Li2SrHfF8 (#82) by r²SCAN, of the electrons alone => index of refraction (n) 1.489, optical anisotropy Δn 0.024
Y2C2I (#12) by r²SCAN+rVV10 => magnetic moment per atom 0.0 Bohr magnetons per atom
HgNbO3 (#14) by r2SCAN meta-GGA => E_f -2.1 eV per atom
gallium monosulfide (#12) by r²SCAN+D4 => average volume per atom 22 A^3/atom; vs measured: GaS (P63/mmc): volume = 21.57 Å³/atom (diffraction)
PrTbO2Te (P4/mmm) by r2SCAN meta-GGA => mass density 7.40 g cm⁻³, energy relative to the most stable decomposition products 14 meV/atom
vanadium(IV) sulfide (#72) by r2SCAN meta-GGA => average volume per atom 27 A^3/atom
half-Heusler MgCuBi by r²SCAN+rVV10 => magnetic moment per atom 0.0 Bohr magnetons per atom
calcium dichloride (#225) by r²SCAN+rVV10 => theoretical electronic band gap 5.3 eV; vs measured: CaCl2 (Pnnm): band gap = 10.5 eV (single crystal, XPS and quantum yield)
barium disulfide (#15) by r²SCAN+rVV10 => magnetic moment per atom 0.0 Bohr magnetons per atom
BaPb3Cl8 (Pm) by HSE06 hybrid DFT => theoretical electronic band gap 4.6 eV
RhOF (Pmn21) by HSE06 hybrid DFT => theoretical electronic band gap 2.1 eV
LaPt2Cd3 (P6/mmm) by r2SCAN meta-GGA => E_f -0.6 eV per atom
caesium auride (#63) by r²SCAN+rVV10 => E_f -0.3 eV per atom
Ca2MnZnSb2F2 (R3m) by r2SCAN meta-GGA => mass density 4.65 g cm⁻³, energy relative to the most stable decomposition products 106 meV/atom, cohesive energy Ec 3.83 eV per atom
Eu2SnCl6 (#189) by r²SCAN+rVV10 => bulk modulus of elasticity 48 GPa, G 19 GPa, E 50 GPa
YCrB4 (Cmmm) by r2SCAN meta-GGA => E_f -0.7 eV per atom